{"compound": "rhombohedral MgZnSe2", "space_group": "R-3m, #166", "method": "PET-MAD-S 1.6 (machine-learned potential)", "average volume per atom [Å^3/atom]": 19.7}
{"compound": "tetragonal RuCoAl2", "space_group": "P4/mmm, #123", "method": "DFT (LDA)", "ρ [g/cc]": 7.381, "avg. NN distance r_NN [Å]": 2.486, "unit-cell parameter a [Å]": 2.892, "unit-cell parameter c [Å]": 5.754, "mean Co-site bond distance (CN = 14) [Å]": 2.649}
{"compound": "BAl3AsSb3", "space_group": "R3m", "method": "SevenNet-l3i5 (machine-learned potential)", "remark": "without LO-TO splitting", "top zone-centre optical mode [1/cm]": 450}
{"compound": "monoclinic SnSiO4", "space_group": "C2, #5", "system": "-1.5% (100) biaxial strain", "method": "HSE06@PBE", "computed minimum direct energy gap [eV]": 4.695}
{"compound": "orthorhombic Zr2MoRu3Si3", "space_group": "Amm2, #38", "method": "rev-vdW-DF2", "E_f [eV/atom]": -0.70}
{"compound": "monoclinic MoCrO5S", "space_group": "Pm, #6", "system": "-1.5% (001) biaxial strain", "method": "r2SCAN+rVV10", "lowest zone-centre optic mode frequency (negative when imaginary) [1/cm]": -29.89}
{"compound": "tetragonal ZrAgZnC2", "space_group": "I-4m2, #119", "system": "biaxially strained by -2.4% in the (001) plane, cell otherwise fixed", "method": "DFT-PBE", "mean density of states in a window of roughly ±0.2 eV centred on E_F [states/eV per atom]": 0.433, "strain energy per atom [meV atom⁻¹]": 16.63, "mean in-plane stress σ_∥ (positive = tensile) [GPa]": -6.114}
{"compound": "tetragonal GaScN2", "space_group": "P4/mmm, #123", "method": "DFT-PBE", "unit-cell parameter a [Å]": 3.116, "unit-cell parameter c [Å]": 4.440, "ρ [g/cc]": 5.498, "avg. NN distance r_NN [Å]": 2.203}
{"compound": "orthorhombic LuGaSn", "space_group": "Imma, #74", "method": "PET-OMAD-S (machine-learned potential)", "lowest zone-centre optic mode frequency (negative when imaginary) [1/cm]": -57.43}
{"compound": "trigonal GaAlP2", "space_group": "P3m1, #156", "system": "uniaxial [1-100] strain of +2%", "method": "PET-OMAD-S (machine-learned potential)", "strain energy per atom [meV atom⁻¹]": 2.785, "uniaxial stress (tension positive) [GPa]": 2.257}
{"compound": "tetragonal gadolinium copper oxide (Gd2CuO4)", "space_group": "I4/mmm, #139", "method": "DFT-PBE", "remark": "doubtful", "mean density of states in a window of roughly ±0.2 eV centred on E_F [states/eV per atom]": 0.107, "spin polarization P close to the Fermi level [%]": 4.29}
{"compound": "cuprite (red copper oxide)", "method": "PBE0", "computed E_g [eV]": 2.74, "experiment": "band gap 2.17 eV (cuprite)"}
{"compound": "trigonal Al6N5P", "space_group": "P3m1, #156", "method": "DFT-r2SCAN", "mean density of states in a window of roughly ±0.4 eV centred on E_F [states/eV per atom]": 0.056}
{"compound": "trigonal InGa3Sb4", "space_group": "P3m1, #156", "system": "-3% (0001) biaxial strain", "method": "DFT-PBE", "strain energy per atom [meV atom⁻¹]": 18.43, "mean in-plane stress σ_∥ (positive = tensile) [GPa]": -3.250}
{"compound": "monoclinic Zn2SSe", "space_group": "Cm, #8", "system": "+1% (100) biaxial strain", "method": "DFT-r2SCAN", "effective mass of electrons [m₀]": 0.16}
{"compound": "hexagonal NbMoN2", "space_group": "P-6m2, #187", "system": "P = 10 GPa", "method": "MACE-MPA-0 (machine-learned potential)", "remark": "without LO-TO splitting", "top zone-centre optical mode [1/cm]": 580}
{"compound": "β-MnNi", "system": "-1.2% (110) biaxial strain", "method": "DFT-PBE", "remark": "not the ground state", "net magnetization [μ_B/atom]": 0.00}
{"compound": "CoAgInSb", "space_group": "Pmn21", "method": "DFT-PBE", "net magnetization [μ_B/atom]": 0.14}
{"compound": "orthorhombic HfZrTiN3", "space_group": "Imm2, #44", "method": "DFT-PBE", "average volume per atom [Å^3/atom]": 11.2}
{"compound": "2H-carborundum", "system": "uniaxial [0001] strain of -0.5%", "method": "DFT-PBE", "unit-cell parameter a [Å]": 3.093, "unit-cell parameter c [Å]": 5.049, "ρ [g/cc]": 3.184, "avg. NN distance r_NN [Å]": 1.892, "min. C–1NN distance [Å]": 1.892, "largest C–ligand distance in the first coordination shell [Å]": 1.900, "experiment": "unstrained SiC (2H wurtzite, P63mc): density 3.2 g/cm³ (single crystal, X-ray density, X-ray diffraction); unstrained SiC (wurtzite, P63mc): a = 3.076, c = 5.048 Å (298 K)"}
{"compound": "tetragonal SnZrO3", "space_group": "P4mm, #99", "method": "MACE-MPA-0 (machine-learned potential)", "average volume per atom [Å^3/atom]": 15.2}
{"compound": "orthorhombic BaSrCuO3", "space_group": "Imm2, #44", "system": "biaxially strained by -2.25% in the (001) plane, cell otherwise fixed", "method": "DFT-PBEsol", "mean density of states in a window of roughly ±0.2 eV centred on E_F [states/eV per atom]": 0.118, "strain energy per atom [meV atom⁻¹]": 12.28, "mean in-plane stress σ_∥ (positive = tensile) [GPa]": -5.654}
{"compound": "trigonal lanthanum lutetium oxide (LaLuO3)", "space_group": "P3m1, #156", "system": "+2% (0001) biaxial strain", "method": "DFT-r2SCAN", "average volume per atom [Å^3/atom]": 14.9}
{"compound": "tetragonal KInTe2", "space_group": "I4/mcm, #140", "system": "keeping the TlInTe2 lattice", "method": "DFT-PBEsol", "avg. NN distance r_NN [Å]": 2.999, "mean K-site bond distance (CN = 10) [Å]": 3.558}